lead monoselenide [#194] / LDA / DOS near E_F (about ±0.2 eV): 0.042 states/eV per atom
anti-CdI2-type tungsten hemicarbide, -1.6% equibiaxial strain in (0001) / r²SCAN / DOS near E_F (about ±0.2 eV): 0.476 states/eV per atom / average Fermi velocity: 7.290 10⁵ m/s / strain energy: 8.165 meV atom⁻¹ / average in-plane stress (tensile positive): -6.508 GPa
YSc4GaN6 [#8], +0.5% equibiaxial strain in (100) / r²SCAN / lattice parameter along the a axis: 10.21 Å / b-axis length: 4.582 Å / lattice parameter c: 6.474 Å / mass per unit volume: 4.915 g/cm3 / average nearest-neighbor distance ⟨d_NN⟩: 2.188 Å / min. N–1NN distance: 2.145 Å
rutile MgF2 [P42/mnm], -1.2% biaxial strain in the (001) plane / PBE+D3 (remark: without LO-TO splitting) / highest phonon wavenumber at q = 0 (without LO–TO splitting): 523 cm^-1 [lab value: unstrained MgF2 (P42/mnm): highest zone-centre phonon 515 cm⁻¹ (polarized Raman scattering at room temperature)]
TaAg2 [#139], pressure: 9 GPa / r²SCAN / DOS near E_F (about ±0.2 eV): 0.618 states/eV per atom / average Fermi velocity: 6.263 10⁵ m/s
RbBiZr2O6 [#123] / MACE-MPA-0+D3(BJ) (machine-learned potential) (remark: without LO-TO splitting) / highest phonon wavenumber at q = 0 (without LO–TO splitting): 787 cm^-1
Ti2TaNbRu4 [#123] / r²SCAN / lattice parameter along the a axis: 4.405 Å / lattice parameter c: 6.242 Å / mass per unit volume: 10.61 g/cm3 / average nearest-neighbor distance ⟨d_NN⟩: 2.696 Å
α-caesium tin bromide, +1.2% equibiaxial strain in (111) / GGA-PBEsol / lattice parameter along the a axis: 5.770 Å / mass per unit volume: 4.250 g/cm3 / average nearest-neighbor distance ⟨d_NN⟩: 3.116 Å / min. Br–1NN distance: 2.885 Å / maximum distance from Br to its first-shell neighbors: 2.885 Å / ε_zz (z normal to the (111) plane): -1.545 % [lab value: unstrained CsSnBr3 (cubic perovskite, Pm-3m): a = 5.803 Å (300 K, powder XRD)]
KLiTa2O6 [Cmmm] / GGA-PBE / elastic-constant Debye temperature T_D: 563.5 K
Cs2RbI3 [I4/mmm], +3% uniaxial strain along [001] / GW (G0W0 from PBE) / calculated bandgap: 6.05 eV
InGaAlAs3 [#44] / HSEsol / calculated bandgap: 1.01 eV
wurtzite copper monochloride [#186], +1% [1-100] uniaxial strain / GFN1-xTB (tight binding) / strain energy: 0.232 meV atom⁻¹ / uniaxial stress (tension positive): 0.365 GPa